Computed values

OsSe2 (space group Pnnm, No. 58) | GW (G₀W₀@PBEsol) | calculated smallest direct gap: 0.578 eV
Pb3Hg3Zn2Se8 (space group Cmm2) | PBEsol (remark: doubtful) | mean electron mass: 0.29 electron masses
rutile (TiO2), -0.5% biaxial strain in the (001) plane | r2SCAN (remark: without LO-TO splitting) | top optical phonon: 821 cm⁻¹ [expt.: unstrained TiO2 (rutile, P42/mnm): highest zone-centre phonon = 826 cm⁻¹ (single crystal, B2g mode)]
pyrochlore Bi2Sn2O7 (space group Fd-3m), at 4.5 GPa | HSE06@PBE | calculated smallest direct gap: 4.162 eV
InGa5P6 (space group Cm, No. 8) | PET-OMat-S+D3(BJ) (machine-learned potential) | elastic Debye temperature: 387.2 K
Ga3AlSbPAs2 (space group Pm, No. 6), -1.5% biaxial strain in the (001) plane | PBE0@PBE | calculated band gap: 1.8 eV
cubic double perovskite Ba2YNbO6, -4.5% uniaxial strain along [111] | PBEsol (remark: without LO-TO splitting) | top optical phonon: 823 cm⁻¹ [expt.: unstrained Ba2YNbO6 (Fm-3m): highest zone-centre phonon = 806 cm⁻¹ (powder, Raman)]
Sr3MgPtO6 (space group R-3c), -1.6% uniaxial strain along [1-100] | HSE06@PBE | calculated smallest direct gap: 4.592 eV
MgCo4S6 (space group R-3) | PET-OMat-S (machine-learned potential) | bulk modulus: 116 GPa
VCoSi (space group F-43m, No. 216), +3% uniaxial strain along [001] | GW (G₀W₀@PBE) | calculated band gap: 0.8 eV
AuInO3 (space group C2/c, No. 15), -3% biaxial strain in the (010) plane | PBE | mean electron mass: 1.02 electron masses
Ag4AsI (space group I4/mmm, No. 139) | PET-OMAD-S (machine-learned potential) (remark: without LO-TO splitting) | top optical phonon: 188 cm⁻¹